Computed values

S (#14) was studied in r²SCAN+D3(BJ) (remark: doubtful), where its cell length c equals 9.359 angstrom. As measured, S (P21/c) has a = 9.68, b = 7.641, c = 9.409 Å (163 K, X-ray structure analysis, on the paper's own axes). GeI3 (#148) (-3% isotropic strain within the (10-10) plane) was studied in HSE06+D3, where its cell length c equals 22.75 angstrom, its ρ equals 4.226 g/cm³, its average nearest-neighbor distance ⟨dNN⟩ equals 2.496 angstrom, its shortest bond length from I to its first coordination sphere equals 2.507 angstrom, its distance from iodine to the furthest atom in its first coordination sphere equals 2.512 angstrom and its strain perpendicular to the (10-10) plane equals 1.472 %. Within r²SCAN+D3(BJ), C9H9ClO3 (#4) (pressure: 2 GPa) (remark: doubtful: two programs disagree under rVV10) is found to have a cell length c of 10.32 angstrom. Measurements on C9H9ClO3 (P21) find a = 6.377, b = 6.972, c = 10.514 Å (122 K, on the paper's own axes). Within r²SCAN+D3(BJ), C14H14B2N2O12Pt (#2) (pressure: 6 GPa) (remark: doubtful: two programs disagree under rVV10) is found to have a cell length c of 12.04 angstrom. Within r2SCAN, V5Se4 (#87) (uniaxial [100] strain of +4.5%) is found to have a cell length c of 3.318 angstrom, a ρ of 6.500 g/cm³, an average nearest-neighbor distance ⟨dNN⟩ of 2.504 angstrom, a shortest bond length from Se to its first coordination sphere of 2.472 angstrom, a distance from selenium to the furthest atom in its first coordination sphere of 2.681 angstrom and a mean strain normal to the load axis of -1.433 %. cadmium dolomite (MgCdC2O6) (uniaxial [11-20] strain of -3%) was studied in r2SCAN, where its cell length c equals 15.73 angstrom, its ρ equals 4.171 g/cm³, its average nearest-neighbor distance ⟨dNN⟩ equals 1.464 angstrom, its shortest bond length from Mg to its first coordination sphere equals 2.042 angstrom, its distance from magnesium to the furthest atom in its first coordination sphere equals 2.087 angstrom and its mean strain normal to the load axis equals 1.105 %. In the lab, unstrained MgCdC2O6 (R-3) shows a = 4.779, c = 15.688 Å (295 K, powder XRD). C4H5N3S (#2) was studied in r²SCAN+D3(BJ) (remark: doubtful), where its cell length c equals 6.714 angstrom. Experiment gives C4H5N3S (P-1) a = 6.456, b = 6.558, c = 6.791 Å (single crystal, 113 K, single-crystal X-ray diffraction, on the paper's own axes). Within HSE06, hexagonal CrSi2 (uniaxial [11-20] strain of -2%) is found to have a cell length c of 6.305 angstrom, a ρ of 5.315 g/cm³, an average nearest-neighbor distance ⟨dNN⟩ of 2.437 angstrom, a shortest bond length from Si to its first coordination sphere of 2.435 angstrom, a distance from silicon to the furthest atom in its first coordination sphere of 2.529 angstrom and a mean strain normal to the load axis of 0.353 %. Measurements on unstrained CrSi2 (C40, P6222) find a = 4.42, c = 6.35 Å and a density of 4910 kg/m³. Within PBEsol, β-USi2 (P6/mmm) (+3% biaxial strain in the (10-10) plane) is found to have a cell length c of 3.869 angstrom, a ρ of 9.095 g/cm³, an average nearest-neighbor distance ⟨dNN⟩ of 2.510 angstrom, a shortest bond length from U to its first coordination sphere of 2.949 angstrom, a distance from uranium to the furthest atom in its first coordination sphere of 3.048 angstrom and a strain perpendicular to the (10-10) plane of -2.658 %. Measurements on unstrained USi2 (β, hexagonal, P6/mmm) find a = 4.028, c = 3.852 Å (X-ray diffraction) and a density of 9.25 g/cm³ (X-ray density). Within PBEsol, LiIrSe2 (P-3m1) (at 4 GPa) (remark: doubtful) is found to have a cell length c of 5.401 angstrom. GaIn4As2Sb3 (#119) (uniaxial [100] strain of +2%) was studied in r2SCAN, where its cell length c equals 30.99 angstrom, its ρ equals 5.512 g/cm³, its average nearest-neighbor distance ⟨dNN⟩ equals 2.711 angstrom, its shortest bond length from Ga to its first coordination sphere equals 2.559 angstrom, its distance from gallium to the furthest atom in its first coordination sphere equals 2.584 angstrom and its mean strain normal to the load axis equals -0.563 %. Within r²SCAN+D3(BJ), HfH2Te2 (#12) (remark: doubtful) is found to have a cell length c of 9.146 angstrom.